Calculated properties

| Crystal | Space group | Case | measured | Functional | Remark | Result |
|---|---|---|---|---|---|---|
| LiNa₂N₃O₆ | Cm, No. 8 | neutral vacant nitrogen site (VN) (2-fold site), supercell of 24 atoms | - | HSE06@PBE | doubtful | computed largest E_g near the Fermi energy 2.659 eV |
| CdZn3S2Se2 | Cmm2 | neutral Zn-on-Cd antisite, 32-atom cell | - | HSE06@PBE | - | computed largest E_g near the Fermi energy 2.348 eV; computed energy separation between the highest filled and lowest empty states 2.348 eV |
| Al₃AsSb₂ | P3m1, No. 156 | - | - | WC | - | computed largest E_g near the Fermi energy 0.426 eV; computed energy separation between the highest filled and lowest empty states 0.426 eV |
| tetragonal lead titanate | - | substitutional scandium on the titanium site (ScTi), 16.7% Sc-doped | - | GGA-PBEsol | - | computed largest E_g near the Fermi energy 1.911 eV; computed energy separation between the highest filled and lowest empty states 0.000 eV |
| spinel cadmium gallate | Fd3̄m, No. 227 | neutral vacant gallium site (VGa), supercell of 28 atoms | undoped CdGa2O4 (Fd-3m): band gap = 3.5 eV (powder, diffuse reflectance) | HSE06 hybrid DFT | - | computed largest E_g near the Fermi energy 1.462 eV; computed energy separation between the highest filled and lowest empty states 0.417 eV; M_tot per cell 3 Bohr magnetons; maximum local spin moment 0.444 Bohr magnetons |
| ordered Sc₀.₅Al₀.₅N | R3̄m, No. 166 | substitutional mercury on the aluminum site (HgAl), substituted fraction x = 1/8 | - | GGA-PBE | - | computed largest E_g near the Fermi energy 0.358 eV; computed energy separation between the highest filled and lowest empty states 0.000 eV |
| ordered Ga₀.₇₅Al₀.₂₅P | Amm2, No. 38 | substitutional germanium on the phosphorus site (GeP) (next to 4 Ga), substituted fraction x = 1/16 | - | r2SCAN+D3(BJ) | - | computed largest E_g near the Fermi energy 1.343 eV; computed energy separation between the highest filled and lowest empty states 0.000 eV |
| ScLuSi₂O₇ | C2, No. 5 | substitutional fluorine on the oxygen site (FO) (site 4 of 4), substituted fraction x = 1/21 | - | PBEsol0 | - | computed largest E_g near the Fermi energy 5.752 eV; computed energy separation between the highest filled and lowest empty states 1.080 eV; M_tot per cell 1 Bohr magnetons; maximum local spin moment 0.396 Bohr magnetons |
| TiSn2S6 | - | Sb substituting for Sn in a sheet, 1 in 6 | - | HSE06 hybrid DFT | - | computed largest E_g near the Fermi energy 0.540 eV; computed energy separation between the highest filled and lowest empty states 0.362 eV; M_tot per cell 1 Bohr magnetons; maximum local spin moment 0.175 Bohr magnetons |
| CoBa₂O₄ | Pnma, No. 62 | - | CoBa2O4 (monoclinic, P21/c): ordered moment = 2.69 μB (single crystal, for Co, 5 K, single-crystal neutron diffraction) | r2SCANh | not the ground state | computed largest E_g near the Fermi energy 2.280 eV; computed energy separation between the highest filled and lowest empty states 2.280 eV; maximum local spin moment 3.139 Bohr magnetons |
| Cd₄CsAs₃ | P4/mmm, No. 123 | - | - | GGA-PBE | - | computed largest E_g near the Fermi energy 0.244 eV; computed energy separation between the highest filled and lowest empty states 0.244 eV |
| carbon | - | substitutional germanium (GeC) in a sheet, substituted fraction x = 1/32 | - | HSE06 hybrid DFT | - | computed largest E_g near the Fermi energy 0.542 eV; computed energy separation between the highest filled and lowest empty states 0.542 eV |
| ordered Ga₀.₅Al₀.₅As | Pmc2₁, No. 26 | - | - | HSE06@PBE | - | computed largest E_g near the Fermi energy 1.507 eV; computed energy separation between the highest filled and lowest empty states 1.507 eV |
| Pb2AlTaO6 | P4/mmm | neutral O vacancy (next to 2 Ta), 30-atom cell | - | MS2 | - | computed largest E_g near the Fermi energy 0.991 eV; computed energy separation between the highest filled and lowest empty states 0.000 eV |
| SnC | P63mc | Sb substituting for Sn (site 2 of 2), 1 in 16 | - | DFT-LDA | - | computed largest E_g near the Fermi energy 1.292 eV; computed energy separation between the highest filled and lowest empty states 0.000 eV |
| chalcopyrite CuGaS2 | I-42d | Si substituting for Ga, 1 in 8 | undoped CuGaS2 (chalcopyrite, I-42d): band gap = 2.38 eV (298 K) | GGA-PBE | - | computed largest E_g near the Fermi energy 0.943 eV; computed energy separation between the highest filled and lowest empty states 0.000 eV |